First-principles data

Calculations on a (100) slab of Bi₂CaLa₂ [P4/mbm] with r2SCAN meta-GGA yield a workfunction of 3.05 eV.

Calculations on yttrium oxytungstate [P2₁2₁2₁] with r2SCAN meta-GGA yield a density of 6.51 g cm⁻³, an energy relative to the most stable decomposition products of 25 meV/atom and a cohesive energy per atom of 6.99 eV per atom. In experiments on Y2WO6 (P21/m), the density is 6630 kg/m³.

With r2SCAN meta-GGA, we obtain for a (251) slab of Nb₄Si₅V₂ [Ibam] a workfunction of 4.22 eV.

With r2SCAN meta-GGA, we obtain for AlPt₅Sb [P4/mmm] a density of 16.30 g cm⁻³, a cohesive energy per atom of 5.39 eV per atom and a density of states at the Fermi level of 0.165 per eV per atom.

Calculations on OSr₂Te [P4/nmm] with r2SCAN+rVV10 yield a formation energy of -2.54 eV per atom.

With r2SCAN meta-GGA, we obtain for cuprite (dicopper oxide) a mass loss as O₂ in the first decomposition step of 11.2 %.

Calculations on B₂LaPt₈Y [P6/mmm] with r2SCAN meta-GGA yield a density of 15.28 g cm⁻³, an energy relative to the most stable decomposition products of 11 meV/atom, a cohesive energy per atom of 6.36 eV per atom and a density of states at the Fermi level of 0.28 per eV per atom.

Calculations on Rb₂Sb₂Te₅ [P1̄] with G₀W₀@r2SCAN yield a theoretical direct–fundamental quasiparticle gap difference (G₀W₀, electron–hole interaction neglected) of 0.26 eV.

With r2SCAN, calibrated, we obtain for BiO₆Ru₂ [P3̄1m] (element: Ru) a ⁹⁹Ru Mössbauer isomer shift δ of -0.15 mm/s.

With r2SCAN meta-GGA, we obtain for Ga₁₆Ru₇Zr₆ [Fm3̄m] a density of 8.41 g cm⁻³, an energy relative to the most stable decomposition products of 64 meV/atom, a cohesive energy per atom of 4.78 eV per atom and a density of states at the Fermi level of 0.41 per eV per atom.

Calculations on IrO₄Sn [Cmmm] with r2SCAN meta-GGA yield a bulk modulus B of 237 GPa.

With PBEsol+DMFT at 600 K with a fixed double counting, paramagnetic, we obtain for Ir₃Ti₄ [P1̄] a charge gap of the paramagnetic DMFT solution of 0.0 eV, a m*/m_band (DMFT) of 1.16, a DMFT Sommerfeld coefficient per mole of formula units of 12.5 mJ/(mol K²), a max. local √⟨m_z²⟩ (DMFT) of 1.69 Bohr magnetons and a maximum persistent local magnetic moment along one axis in the paramagnetic state (DMFT) of 0.28 Bohr magnetons.

With r2SCAN+rVV10, we obtain for zinc blende cadmium(II) telluride [F4̄3m] (NM calculation) an atomic volume of 34.6 A^3/atom. Measurements on CdTe (F-43m) find a volume of 34.01 Å³/atom (diffraction).

Calculations on a (001) slab of Ag₃F₁₄Hf₂ [C2/m] with r2SCAN meta-GGA yield a γ_surf of 0.43 J/m2.

Calculations on CGeV₃ [Cmcm] with r2SCAN meta-GGA yield a bulk modulus B of 212 GPa.

With G₀W₀@r2SCAN (with r2SCAN's spin-orbit coupling added), we obtain for tetragonal Ruddlesden-Popper Hf₂O₇Sr₃ [I4/mmm] a theoretical lowest direct G₀W₀ quasiparticle gap including SOC of 6.19 eV and a smallest vertical gap minus band gap by single-shot GW including spin-orbit effects of 0.25 eV.